{"formula": "hexagonal Ru", "sg": "P6₃/mmc", "case": "in shear on (10-10) along [-12-10], other stresses relaxed", "xc": "r2SCAN meta-GGA", "remark": "past the first instability in r2SCAN", "minimum eigenvalue of the acoustic tensor at 14% shear strain [GPa]": 69.1, "minimum eigenvalue of the acoustic tensor at 17.5% shear strain [GPa]": 6.7}
{"formula": "removal of one hydrogen atom from a free CF₃CF=CHF molecule to leave CF₃CFCF", "case": "parent molecule: (Z)-1,2,3,3,3-pentafluoropropene", "xc": "CCSD(T)//ωB97X-D3(BJ)", "remark": "not checked against measurements", "D_0 [eV]": 4.97}
{"formula": "an α-In2Se3-type monolayer of In2Se3", "case": "at -2% biaxial strain, relaxed from a polar start, fourfold metal below and sixfold above", "xc": "r2SCAN meta-GGA", "remark": "not checked against measurements", "a [Å]": 3.972, "thickness between the outermost atomic planes [Å]": 6.84, "height of the middle anion above the metals' mean [Å]": 0.399, "2D electric polarization along the upward surface normal [pC/m]": -12.20, "electrostatic potential offset of the upper vacuum from the lower vacuum [V]": -1.378, "mean in-plane 2D stress (positive if tensile) [N/m]": -2.24}
{"formula": "gas-phase reaction SiH2Cl2 → SiHCl2 + H", "xc": "a collision-limit estimate on r2SCAN-D4//PBE0-D3(BJ) with Lindemann falloff", "remark": "not checked against measurements", "upper bound on the rate constant as log10(k/s⁻¹), 300 °C, 100 Pa N₂": -18.3}
{"formula": "the gas-phase dissociative ionization e⁻ + ScFCl2 → ScCl2⁺ + F + 2 e⁻", "xc": "CCSD(T)//ωB97X-D3(BJ)", "remark": "not checked against measurements", "thermodynamic energy threshold E_thr at 0 K [eV]": 14.00}
{"formula": "LiRhGa2", "sg": "Fm-3m", "xc": "r2SCAN meta-GGA", "lattice parameter a [Å]": 6.007, "experiment": "a = 6 Å (single crystal, 295 K, single-crystal X-ray diffraction)"}
{"formula": "InP (F-43m) with C on 3.12% of the P sites (6.1×10²⁰ cm⁻³)", "case": "periodic array of neutral dopants, at the undoped r2SCAN+rVV10 lattice, no spin-orbit coupling", "xc": "TASK on r2SCAN geometries", "remark": "not checked against measurements", "rigid-band EV − EF of the undoped host at the same hole density [eV]": 0.183, "electronic density of states at EF from the undoped band structure, held rigid with the same number of valence band holes [per eV per cm³]": 5.1e+21}
{"formula": "WCl2 adsorbed on Si-terminated tetragonal WSi2(112)", "xc": "optB88-vdW//rev-vdW-DF2", "remark": "the same calculation in rev-vdW-DF2 missed its lab check", "formation energy E_f with respect to solid tungsten and gaseous HCl and H₂ [eV]": -2.30}
{"formula": "a-InGaZnO (In:Ga:Zn = 5:1:3)", "case": "O atom (bonded to 3 In; 3.06 Å from the defect) at interstitial H (charge +1; as a hydroxyl; nearest metals In at 2.5 Å, In at 2.5 Å, In at 3.0 Å, In at 3.0 Å and In at 3.0 Å)", "xc": "r2SCAN meta-GGA", "remark": "not checked against measurements; a learned potential made the glass; without the cell's charged background, about 0.2 eV higher per unit of positive charge; with the core hole its sign may differ", "O 1s binding energy shift in the initial-state approximation, relative to the O mean in the pristine film [eV]": -0.41, "ΔEB(O 1s, initial state) with respect to the same site in the defect-free cell [eV]": -0.03}
{"formula": "cyclic adsorbate cyclo[C(CH₂CH₃)CH₂CHCHCHCH] on a Mo(110) slab", "xc": "rev-vdW-DF2", "net atoms-in-molecules (AIM) charge of the adsorbate [e]": -0.97, "ΔWF on adsorption, 1.12 nm² per adsorbate [eV]": -1.07, "largest harmonic frequency of the adsorbed species [cm⁻¹]": 3061}
{"formula": "4H-SiC", "case": "boron in an interstitial position, net spin 1 μB at charge +2 and 0 μB at charge +1", "xc": "HISS", "remark": "such barriers missed their lab check, and real ones can be far lower", "classical thermal barrier for hole capture from the 1D configuration-coordinate model, starting charge state +1 [eV]": 0.53, "Marcus barrier height for hole trapping at the defect with charge +1 [eV]": 0.63}
{"formula": "alpha-Ga2O3", "sg": "R-3c", "case": "In on Ga's site, neutral, 1e20 defects/cm³, averaged over directions", "xc": "HSE06 (partly with r2SCAN force constants) + T-matrix and Boltzmann transport", "remark": "the same calculation in r2SCAN missed its lab check", "300 K lattice thermal conductivity with phonon MFPs boundary-limited to 20 nm [W/mK]": 5.51, "300 K lattice thermal conductivity with phonon MFPs boundary-limited to 100 nm [W/mK]": 8.29, "300 K lattice thermal conductivity with phonon MFPs boundary-limited to 1000 nm [W/mK]": 11.9}